First-principles data

1. Fm-3m NbN(100) on Amm2 KNbO3(010): r2SCAN+rVV10 shortest distance across 1.98 Å, interface dipole -1.05 eV
2. P21/c ZrO2(11-1) on P2/c ZnWO4(111), fit 2: r2SCAN+rVV10 work of separation 1.52 J/m², shortest distance across 1.96 Å, interface dipole -0.188 eV
3. TmTl (100) (Pm$\bar{3}$m)/InS (100) (Pnnm) contact, lattice match 2: r2SCAN+rVV10 with HSE06 band edges (remark: this method failed a lab check: a barrier's change between two metals on one substrate; 4f levels left out) electron barrier 0.498 eV, hole barrier 1.39 eV
4. 1L-PdS$_{2}$/1L-SnS$_{2}$: r2SCAN+rVV10 with HSE06 band edges (remark: this method failed a lab check: barrier for holes) hole barrier from the lower sheet into the upper -1.13 eV
5. In$_{0.4375}$Ga$_{0.5625}$As/Al$_{0.6875}$Ga$_{0.3125}$As$_{0.9375}$P$_{0.0625}$ heterojunction on a (001) GaAs substrate: HSE06 + SOC electron barrier from the first layer into the second 0.598 eV, hole barrier from the first layer into the second 0.574 eV, calculated first layer's gap 0.784 eV, calculated second layer's gap 1.96 eV
6. MoO$_{2}$ (10$\bar{1}$) (P2$_{1}$/c)/HfO$_{2}$ (110) (Fm$\bar{3}$m) contact, lattice match 3: r2SCAN+rVV10 with HSE06 band edges (remark: this method failed a lab check: a barrier's change between two metals on one substrate) electron barrier 2.54 eV, hole barrier 2.89 eV
7. GaSb (100) (F$\bar{4}$3m)/LaAsTe (101) (Pnma) interface: r2SCAN+rVV10 with HSE06 band edges valence offset (film less substrate) 0.657 eV, conduction offset (film less substrate) 0.816 eV
8. Ba2PdO3 (space group Immm): r2SCAN net moment 0.00 μB per atom
9. AgTaF$_{6}$ (001) (P4$_{2}$/mcm)/SnO$_{2}$ (100) (P4$_{2}$/mnm) interface: r2SCAN+rVV10 with HSE06 band edges valence offset (film less substrate) 1.13 eV, conduction offset (film less substrate) 3.48 eV
10. PtSe$_{2}$ (0001) (P$\bar{3}$m1) on Rb$_{2}$Se (111) (Fm$\bar{3}$m): r2SCAN+rVV10 (remark: this method failed a lab check: work of separation) work of separation 0.263 J/m²
11. Fm-3m Ag(100) on R-3m TlBiTe2(10-14): r2SCAN+rVV10 (remark: this method failed a lab check: work of separation) work of separation 1.07 J/m²
12. R-3m Sr2NBr(10-14) on P-3m1 ZrS2(0001): r2SCAN+rVV10 work of separation 0.571 J/m², shortest distance across 2.97 Å, interface dipole -2.13 eV
13. BiPO$_{4}$ (10$\bar{1}$0) (P3$_{1}$21) on MgO (100) (Fm$\bar{3}$m): r2SCAN+rVV10 shortest distance across 1.98 Å
14. R-3m RbLaSe2(0001) on P63/mmc MoSe2(0001): r2SCAN+rVV10 work of separation 0.223 J/m², shortest distance across 3.44 Å, interface dipole -1.98 eV
15. NdB$_{3}$O$_{6}$ (10$\bar{1}$) (C2/c) on GaAs (100) (F$\bar{4}$3m): r2SCAN+rVV10 work of separation 0.471 J/m², shortest distance across 2.09 Å, interface dipole -0.851 eV
16. ScHf6N8 (space group Fm-3m): r2SCAN volume 12.0 Å³ per atom
17. AgInS$_{2}$ (101) (I$\bar{4}$2d) on MoSe$_{2}$ (0001) (P6$_{3}$/mmc): r2SCAN+rVV10 work of separation 0.270 J/m², shortest distance across 3.09 Å, interface dipole 0.208 eV
18. Ba$_{4}$Bi$_{2}$O (space group I4mm): HSE06 with spin-orbit coupling where it matters, averaged at 300 K, over all directions mean hole mass in HSE06 0.17 mₑ
19. Ta$_{2}$Ni (101) (I4/mcm) on NdSb (100) (Fm$\bar{3}$m): r2SCAN+rVV10 work of separation 2.32 J/m², shortest distance across 2.54 Å, contact potential 0.498 eV
20. ThSiO$_{4}$ (100) (I4$_{1}$/amd) on CuGaS$_{2}$ (101) (I$\bar{4}$2d): r2SCAN+rVV10 work of separation 0.623 J/m², shortest distance across 1.88 Å, interface dipole -0.895 eV
21. β-Al0.25In0.25Ga1.5O3/β-Ga2O3 on β-In0.25Ga1.75O3(010): a dielectric-dependent hybrid + SOC (remark: this method failed a lab check: barrier for holes) hole barrier from the first layer into the second -0.0134 eV
22. TiC (100) (Fm$\bar{3}$m)/AgI (110) (F$\bar{4}$3m) contact, lattice match 2: r2SCAN+rVV10 with HSE06 band edges (remark: this method failed a lab check: a barrier's change between two metals on one substrate) electron barrier 1.54 eV, hole barrier 0.735 eV
23. 1L-Mo$_{0.75}$W$_{0.25}$Se$_{2}$/1L-PtSSe: r2SCAN+rVV10 with HSE06 band edges (remark: this method failed a lab check: barrier for holes) hole barrier from the lower sheet into the upper -0.451 eV
24. MoC (11$\bar{2}$0) (P$\bar{6}$m2) on Ni$_{2}$Ge (001) (Pnma), lattice match 3: r2SCAN+rVV10 work of separation 4.40 J/m², shortest distance across 1.84 Å, contact potential -0.452 eV
25. Re (10$\bar{1}$1) (P6$_{3}$/mmc) on GaP (110) (F$\bar{4}$3m): r2SCAN+rVV10 (remark: this method failed a lab check: work of separation) work of separation 3.56 J/m²
26. Cr$_{3}$C$_{2}$ (001) (Pnma)/GaP (100) (F$\bar{4}$3m) contact: r2SCAN+rVV10 with HSE06 band edges (remark: this method failed a lab check: a barrier's change between two metals on one substrate) electron barrier 1.69 eV, hole barrier 0.525 eV
27. CoPt (100) (P4/mmm)/Bi$_{2}$Se$_{3}$ (0001) (R$\bar{3}$m) contact: r2SCAN+rVV10 with HSE06 band edges (remark: this method failed a lab check: a barrier's change between two metals on one substrate) hole barrier 0.0933 eV
28. NdSe (100) (Fm$\bar{3}$m) on SrAgP (10$\bar{1}$0) (P6$_{3}$/mmc): r2SCAN+rVV10 (remark: this method failed a lab check: work of separation) work of separation 0.695 J/m²
29. SrHg (110) (Pm$\bar{3}$m) on BaHfN$_{2}$ (001) (P4/nmm): r2SCAN+rVV10 shortest distance across 2.71 Å, interface dipole 1.84 eV
30. Ti5Si3 on Si(001): r2SCAN with HSE06 band edges (remark: this method failed a lab check: a barrier's change on adding atoms) electron barrier 0.264 eV, hole barrier 0.855 eV
31. FeSi-type RuSi (space group P213): evGW0 from r2SCAN least direct gap by evGW0 0.60 eV [measured: band gap = 0.31 eV (activated resistivity)]
32. I41/a CaMoO4(001) on P43212 ZnP2(001): r2SCAN+rVV10 with HSE06 band edges valence offset (film less substrate) -3.68 eV, conduction offset (film less substrate) -0.982 eV